Simulation summary

PBE predicts that calcite LuBO3 (R-3c) has a calculated smallest direct gap of 5.555 eV.

GW (G0W0 from PBE) gives rock-salt KBr (Fm-3m) a calculated smallest direct gap of 7.111 eV. As measured, KBr (Fm-3m) has a band gap of 7.3 eV (300 K).

GW (G0W0 from PBE) gives GaP a calculated smallest direct gap of 2.790 eV. Experimentally, GaP (F-43m) has a smallest direct gap of 2.78 eV (E0 end point of the alloy series).

HSE06@PBE predicts that BAl2P3 (P3m1) has a calculated smallest direct gap of 2.109 eV.

HSE06@PBE gives BaAgTeF (P4/nmm) a calculated smallest direct gap of 2.564 eV.

GLLB-SC predicts that CaGaGeH (P3m1) has a calculated smallest direct gap of 1.531 eV.

LDA (VWN) gives AlBP2 (P-4m2) (-2% [100] uniaxial strain) a calculated smallest direct gap of 0.410 eV.

LDA gives wurtzite CdSe (P63mc) a calculated smallest direct gap of 0.425 eV. Measurements on it find a band gap of 1.74 eV (300 K).

PBEsol predicts that hexagonal La2O2S (under an applied pressure of 4 GPa) has a calculated smallest direct gap of 3.270 eV.

LDA gives CuAu-ordered GaAlAs2 (-1.2% [001] uniaxial strain) a calculated smallest direct gap of 0.888 eV.

HSE06 gives NaCl-type BaS (-2.4% biaxial (110) strain at constant perpendicular cell length) a calculated smallest direct gap of 3.078 eV. In the lab, unstrained BaS (NaCl structure, Fm-3m) shows a smallest direct gap of 3.94 eV (2 K, at X).

B3LYP gives half-Heusler LiMgN a calculated smallest direct gap of 4.248 eV. In the lab, LiMgN (alloy, Fm-3m) shows a band gap of 3.3 eV.